We ran r2SCAN meta-GGA on monoclinic Cd₂CaCs₂S₄ (space group C2/m, monoclinic) and found that its ΔHf is -1.41 eV atom⁻¹.
As measured, unstrained Zn2GeO4 (R-3) has a highest zone-centre phonon of 802 cm⁻¹ (micro-Raman). When phenacite-type zinc germanate (uniaxial strain ε = -1% along [0001]) is calculated with PET-OMAD-S+D3(BJ) (machine-learned potential) (remark: without LO-TO splitting), the highest Γ-point phonon frequency is 782 cm-1.
We ran DFT (PBEsol) on LiAlSiGeO6 (space group P2) (-0.5% biaxial strain in the (010) plane) and found that its cell volume per atom is 13.9 Å3/atom.
In experiments on In2O3 (Ia-3), the band gap is 2.6 eV. When In2O3 (space group Pbcn) is calculated with PBE0, the calculated lowest direct band-gap energy E_dir is 3.179 eV.
We ran PBEsol+DMFT on monoclinic CuNi₃Co₄ (space group P2/m, monoclinic) (uniaxial strain ε = -1% along [010]) and found that its max. long-lived d moment (PM state) is 0.986 μ_B, its largest instantaneous d-electron local moment is 1.650 μ_B and its mass enhancement m*/m is 2.367.
We ran LAK on Ta2MoO8 (space group Cmmm) (remark: doubtful: it includes the strain energy of another functional's geometry) and found that its ΔHf is -2.80 eV atom⁻¹.
We ran Stillinger-Weber (force field) on tetragonal ZnCdS₂ (space group P-4m2, tetragonal) and found that its cell volume per atom is 22.2 Å3/atom.
When rhombohedral Cr₆Ta₇ (space group R-3m, rhombohedral) is calculated with DFT (PBEsol), the N(E) within ~0.4 eV of EF is 0.866 states/eV per atom.
We ran HSE06 hybrid DFT on K2Pd2CoS4 (space group Fmmm) (spins alternating (100) planes) and found that its net magnetization is 0.00 μ_B/atom.
We ran HSE06 hybrid DFT on orthorhombic PbSr₃H₂ (space group Cmcm, orthorhombic) and found that its cell volume per atom is 27.6 Å3/atom.
When cubic AlCu₄ (space group P2₁3, cubic) (+1% equibiaxial strain in (110)) is calculated with DFT (PBEsol), the cell volume per atom is 12.3 Å3/atom.
When Nb2WVSe8 (space group Cmmm) is calculated with r2SCAN+rVV10, the N(E) within ~0.4 eV of EF is 0.598 states/eV per atom, the spin polarization near the Fermi level is 5.46 % and the maximum atom-resolved spin moment is 1.912 μ_B.
We ran r2SCAN meta-GGA on tetragonal CuCo₂Mo (space group I4/mmm, tetragonal) (remark: doubtful: it includes the strain energy of another functional's geometry) and found that its ΔHf is 0.20 eV atom⁻¹.
In the lab, ZrN (Fm-3m) shows a Poisson's ratio of 0.25. We ran DFT (PBEsol) on hexagonal zirconium nitride (space group P-62m, hexagonal) and found that its elastic tensor component C33 is 476.8 GPa, its elastic tensor component C44 is 103.0 GPa and its ν_VRH is 0.337.
When Cd2Mn2SSe3 (space group P1) is calculated with HSE06 hybrid DFT, the calculated E_gap is 2.37 eV.
When rhombohedral Lu₂TeS (space group R3m, rhombohedral) is calculated with r2SCAN meta-GGA, the polycrystalline transverse sound velocity is 2.403 km/s, the elastic-constant Debye temperature TD is 279.1 K and the average Fermi velocity is 3.703 10⁵ m/s.